Simulation summary

With PBE, we obtain for ZrSi₂O₆ (space group C222) (+3.6% equibiaxial strain in (001)) a V/N of 17.8 A^3/atom.
Calculations on AlGa2P3 (space group I-4m2) (+3% biaxial strain in the (001) plane) with PBEsol yield a V/N of 20.8 A^3/atom.
Calculations on ZnHgSSe (space group Pmm2) (+1.5% equibiaxial strain in (001)) with r2SCAN yield a V/N of 24.5 A^3/atom.
With PBE, we obtain for K2SeBr6 (space group Fm-3m) (-1% uniaxial strain along [110]) a V/N of 33.8 A^3/atom. When unstrained K2SeBr6 (Fm-3m) is measured, the volume is 30.91 Å³/atom (diffraction).
Calculations on CuPt-ordered In₂PAs with optB86b-vdW yield a V/N of 27.4 A^3/atom.
Calculations on Mn₄HgPb (space group P-6m2) (+2.4% equibiaxial strain in (10-10)) with PBEsol yield a V/N of 16.8 A^3/atom.
With MACE-MPA-0 (machine-learned potential), we obtain for Ba₂ZrTiO₆ (space group P4/mmm) (-1.5% equibiaxial strain in (001)) a V/N of 14.0 A^3/atom.
Calculations on low quartz (SiO₂) with non-SCC DFTB (tight binding) yield a V/N of 12.3 A^3/atom. In experiments on SiO2 (P3121), the volume is 12.55 Å³/atom (diffraction).
With PBE+D3(BJ), we obtain for Hg₂AsI (space group P3m1) a V/N of 29.8 A^3/atom.
Calculations on Ru₂Ni (space group P-3m1) with PBEsol yield a V/N of 12.6 A^3/atom.
With MACE-MPA-0 (machine-learned potential), we obtain for MgZn₄O₅ (space group I-4m2) (+1% equibiaxial strain in (110)) a V/N of 12.4 A^3/atom.
With r²SCAN+D3(BJ)-ATM, we obtain for HfTiO₄ (space group C2/m) (+1% equibiaxial strain in (010)) a V/N of 12.9 A^3/atom.
With rigid-ion Morse (force field), we obtain for MgSiO₃ (space group Cm) (at 2.5 gigapascals) a V/N of 9.9 A^3/atom. In experiments on MgSiO3 (Pbca) at ambient pressure, the volume is 10.42 Å³/atom (diffraction).
With SevenNet-0+D3(BJ) (machine-learned potential), we obtain for GaAlAsSb (space group P3m1) (+0.5% uniaxial strain along [1-100]) a V/N of 25.7 A^3/atom.
With PBE+D3, we obtain for zinc-blende BP (space group F-43m) (-0.5% uniaxial strain along [111]) a V/N of 11.7 A^3/atom. Measurements on unstrained BP (F-43m) find a volume of 11.77 Å³/atom (diffraction).
Calculations on In₂Ga₂SSe₃ (space group P3m1) with vdW-DF yield a V/N of 30.3 A^3/atom.
With PET-OMat-S (machine-learned potential), we obtain for ZrWTe₈ (space group P422) a V/N of 30.4 A^3/atom.
With PBE, we obtain for BaPbHf2O6 (space group P4/mmm) a V/N of 14.5 A^3/atom.
With PBEsol, we obtain for pyrochlore Y₂Hf₂O₇ (space group Fd-3m) (at 8 gigapascals) a V/N of 12.2 A^3/atom.
With MEAM (force field), we obtain for MnFe2Co4Ni5 (space group Pmm2) (-0.8% biaxial strain in the (001) plane) a V/N of 11.2 A^3/atom.
Calculations on fluorite TiO₂ with GFN1-xTB (tight binding) yield a V/N of 9.0 A^3/atom. In the lab, TiO2 (P42/mnm) shows a volume of 10.41 Å³/atom (diffraction).
Calculations on SiGe₇ (space group Cm) (at 1 gigapascals) with GFN1-xTB (tight binding) yield a V/N of 23.7 A^3/atom.
Calculations on MgGe₂SiO₅ (space group P3m1) with rVV10 yield a V/N of 13.5 A^3/atom.
Calculations on Fe₆Co₅Ni (space group Cmmm) (-1% equibiaxial strain in (100)) with EAM (force field) yield a V/N of 11.3 A^3/atom.
With PBE+D3, we obtain for zinc-blende InP (space group F-43m) (-0.5% equibiaxial strain in (001)) a V/N of 26.1 A^3/atom. Experiment gives unstrained InP (F-43m) a volume of 25.27 Å³/atom (diffraction).
With MACE-MPA-0 (machine-learned potential), we obtain for PtPdSi₂ (space group Cc) a V/N of 15.0 A^3/atom.
Calculations on Li4AuInPb2 (space group R-3m) with PBE yield a V/N of 19.5 A^3/atom.
With GFN1-xTB (tight binding), we obtain for NbWMoS₆ (space group Cm) (+2% equibiaxial strain in (100)) a V/N of 16.9 A^3/atom.
With MACE-MPA-0 (machine-learned potential), we obtain for Ba₂ZrSnO₆ (space group P4/mmm) (at 8 gigapascals) a V/N of 14.3 A^3/atom.
With MACE-MPA-0 (machine-learned potential), we obtain for YScAlN3 (space group P3m1) (+1.5% biaxial strain in the (0001) plane) a V/N of 11.8 A^3/atom.
With LDA, we obtain for HfSeTe (space group P-6m2) (-1.5% equibiaxial strain in (0001)) a V/N of 25.1 A^3/atom.
Calculations on TaTi₃Si₄ (space group Pmmm) (+0.8% equibiaxial strain in (001)) with PBE yield a V/N of 15.2 A^3/atom.